Simulation summary

V5Pd (Cmmm) (uniaxial [001] strain of -1.5%) was studied in HSE06 (remark: without LO-TO splitting), where its highest Γ-point phonon frequency equals 307 1/cm.
Within rVV10, ZnAsS3 (C2/m) (+1% biaxial strain in the (001) plane) (remark: without LO-TO splitting) is found to have a highest Γ-point phonon frequency of 376 1/cm.
Within r²SCAN, CdO (Fm-3m) (-2.25% biaxial strain in the (110) plane) (remark: without LO-TO splitting) is found to have a highest Γ-point phonon frequency of 326 1/cm. Experiment gives unstrained CdO (rocksalt, Fm-3m) a highest zone-centre phonon of 262 cm⁻¹ (infrared measurements).
Within PET-MAD-S 1.6 (machine-learned potential), Fr2AsOCl4F (I4mm) (uniaxial [001] strain of -2.4%) (remark: without LO-TO splitting) is found to have a highest Γ-point phonon frequency of 826 1/cm.